Calculated properties

With r2SCAN, we obtain for KAlO2 (potassium aluminate) in #194 a volume of 11.1 Å³/atom. Experiment gives KAlO2 (Pbca) a volume of 14.35 Å³/atom (diffraction).
With HSE06, we obtain for BaSrFeRuO6 in #166 (2 + 2 superlattice) a volume of 12.4 Å³/atom.
Calculations on PbSnTe2 in R3m with PBEsol yield a volume of 32.9 Å³/atom.
With PET-OMat-S (machine-learned potential), we obtain for TiNbPt2Si2 in #26 (1 + 1 superlattice) a volume of 15.2 Å³/atom.
Calculations on K2AlInSb2 in #11 (4 + 4 superlattice) with r2SCAN yield a volume of 34.8 Å³/atom.
Calculations on hcp tantalum with vdW-DF3-opt1 yield a volume of 18.2 Å³/atom. Experimentally, Ta (P-421m) has a volume of 18.44 Å³/atom (295 K, diffraction).
With PBEsol, we obtain for Li3AgH4S4 in #3 a volume of 15.6 Å³/atom.
With PBEsol, we obtain for K2TiCl5 in #123 a volume of 28.1 Å³/atom.
With HSE12s, we obtain for Au4AgIn in #65 a volume of 18.3 Å³/atom.
Calculations on wurtzite MgO in P63mc with r2SCAN yield a volume of 11.8 Å³/atom. Experiment gives MgO (Fm-3m) a volume of 9.35 Å³/atom (300 K, diffraction).
With SevenNet-0 (machine-learned potential), we obtain for Ta3Ti3WIr5 in #35 (1 + 1 superlattice) (remark: doubtful: it relaxed to a cell whose proportions differ from the given one's by over 8%) a volume of 15.9 Å³/atom.
With PBEsol, we obtain for Fe2Ni5Pd5 in #47 (1 + 1 superlattice) a volume of 12.4 Å³/atom.